DFT results

According to r²SCAN, SrCu$_2$Au$_4$ [I4/mmm] has a volume of 18 Å³/atom.
According to r²SCAN, BaGaAsF [P4/nmm] has a volume of 22 Å³/atom.
At the r²SCAN level, Ti$_3$NbFe$_8$ [R3m] shows a volume of 13 Å³/atom.
According to r²SCAN, Sc12MgFe6 [Im-3] has a volume of 20 Å³/atom.
At the r²SCAN level, Sc$_3$Pt$_4$ [R-3] shows a volume of 17 Å³/atom.
At the r²SCAN level, Sc$_6$CoP$_2$ [P-62m] shows a volume of 19 Å³/atom.
At the r²SCAN level, ZrRu$_2$ [Fd-3m] shows a volume of 16 Å³/atom. In the lab, ZrRu2 (P63/mmc) shows a volume of 16.23 Å³/atom (diffraction).
At the r²SCAN level, Gd4PdCd [F-43m] shows a volume of 28 Å³/atom.
According to r²SCAN+rVV10, La$_4$CuTe$_3$ [Cmmm] has a volume of 32 Å³/atom.
At the r²SCAN level, TaPt2Cu [I4/mmm] shows a volume of 15 Å³/atom.
At the r²SCAN level, Ba$_3$Ca$_2$(PO$_4$)$_3$F [P6$_3$/m] shows a volume of 15 Å³/atom.
At the r²SCAN level, La$_3$Pd$_2$Au [R-3c] shows a volume of 28 Å³/atom.
At the r²SCAN level, V$_5$Si$_3$ [I4/mcm] shows a volume of 13 Å³/atom. As measured, V5Si3 (I4/mcm) has a volume of 13.21 Å³/atom (diffraction).
At the r²SCAN+rVV10 level, orthorhombic RaPbSe2 [#25] shows a volume of 35 Å³/atom.
At the r²SCAN level, Sc2CoCu2 [I4/mmm] shows a volume of 15 Å³/atom.
According to r²SCAN+rVV10, C$_{11}$H$_{18}$Cl$_2$N$_4$OPdS [P-1] has a volume of 11 Å³/atom.